Calculated properties

Within DFT-r2SCAN, Ir₄Mn (#87) is found to have a density of 19.52 g/cm³, an energy above competing phases of 17 meV/atom, a cohesive energy of 6.54 eV/atom and a states at Fermi level of 0.77 per eV per atom.
Within DFT-r2SCAN, Ga₃O₂Sc₉ (#164) is found to have a bulk modulus of 94 GPa.
Within DFT-r2SCAN, the (110) facet of Ba₅O₂P₂ (#46) is found to have a surface energy of 0.56 J/m2.
The (201̄) facet of IrNi₁₅O₄₈Sr₁₆ (#8) was studied in DFT-r2SCAN, where its surface energy equals 0.76 J/m2.
The (100) facet of HfN₄Sc₅ (#12) was studied in DFT-r2SCAN, where its surface energy equals 1.21 J/m2.
F₇₂In₁₂NP₁₁ (#164) was studied in DFT-r2SCAN, where its volume equals 14.9 Å³/atom.
The (100) facet of C₃TaTi₅ (#12) was studied in DFT-r2SCAN, where its surface energy equals 2.10 J/m2.
Within r²SCAN+rVV10, NaSbSnTe₃ (#12) is found to have a density of 5.75 g/cm³, an energy above competing phases of 11 meV/atom and a cohesive energy of 2.92 eV/atom.
The (001) facet of Ag₉Cu₃₁ (#1) was studied in the study of adsorption in HSE06+D4 (starting from r²SCAN's structures), where its adsorption energy of S by HSE06+D4 equals -1.50 eV.
BiCuTe₂ (#156) was studied in r²SCAN+rVV10, where its static permittivity that screens a point charge equals 80.1.
The (24-1) surface of NaDyO2 (C2/c) was studied in DFT-r2SCAN, where its surface energy equals 0.85 J/m2.
Within DFT-r2SCAN, the (001) surface of Sc4As2O (I4/mmm) is found to have an adsorption energy of whole NH3 in r2SCAN of -1.09 eV.
The (101̄7) facet of Hf₂N₃Zr₂ (#166) was studied in RPBE (remark: on (10−17), with the saddle 1.92 eV below the gas), where its barrier to splitting gaseous N2 in RPBE equals 0.00 eV.
Within DFT-HSE06, O₆Sr₂WZn (#14) is found to have a net moment of 0.00 μB/atom.
Within DFT-r2SCAN, ScHf4NbSi4 (P4/m) is found to have a shear modulus of 101 GPa and a Young's modulus of 248 GPa.
GaLa₂Zn₇ (#115) was studied in DFT-r2SCAN, where its net moment equals 0.00 μB/atom.
Within r²SCAN+rVV10, the (10-12) surface of Zr2NiAs2 (P63/mmc) (no spin) is found to have a work function of 3.78 eV.
AlLiMo₂O₈ (#2) was studied in DFT-HSE06, where its theoretical band gap equals 5.01 eV.
Within DFT-HSE06, Cu₂Lu₂O₅ (#33) is found to have a theoretical least direct gap of 3.65 eV, a density of 8.16 g/cm³ and an energy above competing phases of 5 meV/atom.
Within DFT-r2SCAN, the (101) facet of O₄₈Pb₁₆PtTi₃Zr₁₂ (#1) is found to have a surface energy of 0.85 J/m2.
Within r²SCAN+rVV10, Bi₅GaZn₂ (#8) is found to have an energy of formation of 0.12 eV/atom.
Cu10Sn3 (P63/m) was studied in r²SCAN+rVV10, where its volume equals 13.7 Å³/atom. Experimentally, Cu10Sn3 (P63/m) has a volume of 14.02 Å³/atom (diffraction).
Within DFT-r2SCAN, N₃YZr₂ (#164) is found to have a mean surface energy of the equilibrium shape of 1.453 J/m², a share of the equilibrium shape on its main form of face of 99 %, a flatness of the equilibrium shape of 1, an elongation of the equilibrium shape of 1.01, a sphericity of the equilibrium shape of 0.81 and a formation energy of a 5 nm particle of -1.786 eV per atom.
Al₂O₆Sr₃ (#4) was studied in r²SCAN+rVV10, where its density equals 3.68 g/cm³, its energy above competing phases equals 93 meV/atom and its cohesive energy equals 5.93 eV/atom.
AgPt₂Se₃ (#164) was studied in DFT-r2SCAN, where its volume equals 20.9 Å³/atom.
Within r²SCAN+rVV10, ZnMnO3 (R-3) is found to have an electrons' distance to the next band at their edge of 0.52 eV, a holes' least distance to the next band, among the states near their edge of 0.24 eV, a hole mass in the lightest direction of 2.37 mₑ, a hole mass in the heaviest direction of 2.79 mₑ, a distance from the holes' edge to the other spin's of 0.62 eV and a holes' distance to the next band at their edge of 0.53 eV.
Within r²SCAN+rVV10, CdCeCsTe₃ (#63) is found to have a bulk modulus of 20 GPa.
Ca₂IrMnO₆ (#14) was studied in DFT-r2SCAN, where its bulk modulus equals 186 GPa.
Cu2CdSiS4 (I-42m) was studied in DFT-r2SCAN, where its net moment equals 0.00 μB/atom.
LuO₃Y (#62) was studied in DFT-r2SCAN, where its volume equals 13.5 Å³/atom.
Within r²SCAN+rVV10, Br₆Li₂Re (#12) is found to have a bulk modulus of 17 GPa.
Within DFT-r2SCAN, FeScSi (#62) is found to have a largest atomic moment of 2.43 μB, a magnetisation of 0.00 T, a size of the spin polarisation at Fermi level of 0.00 % and a lead of parallel spins over the best other order of -38 meV per magnetic atom.